DFT results

Formula  Space group  Case  measured  Functional  Remark  Result
Hf2ZrTiO8  P2/m  -  -  r2SCAN meta-GGA  -  directionally averaged hole effective mass (harmonic mean) 1.974 m_e
VMnAlC  P-6m2  -  -  DFT (PBEsol)  -  electronic density of states near the Fermi level (within about 0.4 eV) 0.740 states/eV per atom; degree of spin polarisation around EF 4.17 %; maximum local spin moment 1.173 Bohr magnetons
monoclinic MoTiGeSi3  C2  -1.5% (001) biaxial strain  -  PET-MAD-S 1.6 (machine-learned potential)  -  strain energy 6.210 meV per atom; avg. in-plane stress (+ = tension) -4.918 GPa
inverse trirutile Cr2TeO6  -  +1.5% (001) biaxial strain  -  r2SCAN meta-GGA  not the ground state  net magnetic moment μ 0.7 μB/atom
monoclinic Al2Y5LaO12  Cm  -  -  DFT (PBEsol)  -  heat of formation -3.5 eV/atom
tetragonal Sn2ZrBa3O9  P4/mmm  -1.2% (001) biaxial strain  -  DFT (PBE)  -  electron effective mass 0.25 m_e
monoclinic Nb2NiHg2O8  C2/c  -  -  PBE+U  -  net magnetic moment μ 0.2 μB/atom
orthorhombic Ga2BAs3  Imm2  -  -  DFT (PBE)  -  atomic volume 20 Å³/atom
orthorhombic CuMg2O3  Immm  -  -  DFT (PBE)  -  heat of formation -1.9 eV/atom
rhombohedral Pb5Sb  R32  -  -  DFT (PBEsol)  -  atomic volume 29 Å³/atom
SiC  R-3m  -0.8% uniaxial strain along [11-20]  unstrained SiC (R3m): volume = 10.36 Å³/atom (diffraction)  GFN1-xTB (tight binding)  -  atomic volume 12 Å³/atom
Ti4HfCN4  R3m  -1.5% biaxial strain in the (0001) plane  -  DFT-LDA  -  atomic volume 9 Å³/atom
tetragonal SnGe3  P-4m2  +1% (100) biaxial strain  -  DFT (PBE)  -  cell parameter along the c axis 6.072 Å; mass per unit volume 5.112 g/cm3; average nearest-neighbor distance 2.577 Å; shortest Sn nearest-neighbour distance 2.667 Å; maximum first-shell bond length around tin 2.675 Å; strain perpendicular to the (100) plane -0.497 %
β′-MoO3  P21/c  +1% biaxial strain in the (001) plane, other dimensions held  -  DFT (PBEsol)  -  average nearest-neighbor distance 1.770 Å; shortest O nearest-neighbour distance 1.733 Å; maximum first-shell bond length around oxygen 1.908 Å
cubic Pt4ZrSr  F-43m  +1.5% (110) biaxial strain  -  DFT (PBEsol)  -  electronic density of states near the Fermi level (within about 0.2 eV) 0.503 states/eV per atom; strain energy 4.584 meV per atom; avg. in-plane stress (+ = tension) 2.467 GPa
cubic ZnMg3O4  Pm-3m  under +3.6% shear between [001] and [110]  -  DFT (PBE)  -  theoretical energy band gap 2.1 eV